formula  space group  case  experiment  functional  volume [Å³/atom]
S3 Sn1 Sr1  Pnma  +1.5% axial strain in the [100] direction  -  DFT-PBEsol  22.3
Nb1 O6 Pb2 Ta1  P4/mmm  -  -  DFT-PBEsol  13.2
GeSi2N4  P21/m  at 15 GPa  -  DFT-PBEsol  10.4
cubic cesium cadmium trichloride  Pm-3m  -  volume 28.12 Å³/atom (diffraction)  PET-OMAD-S (machine-learned potential)  28.2
27R-carborundum  -  +1.2% axial strain in the [1-100] direction  unstrained SiC (27-layer polytype, R3m): volume 10.34 Å³/atom (diffraction)  DFT-PBEsol  10.4
B1 indium monoarsenide  -  -  InAs (F-43m): volume 27.79 Å³/atom (diffraction)  DFT-PBEsol  22.6
orthorhombic caustic soda  -  -1.5% axial strain in the [100] direction  unstrained NaOH (P21/m): volume 10.98 Å³/atom (diffraction)  PET-OMAD-S (machine-learned potential)  10.4
ordered Si0.625Ge0.375  P-43m  -  -  DFT-PBE  21.7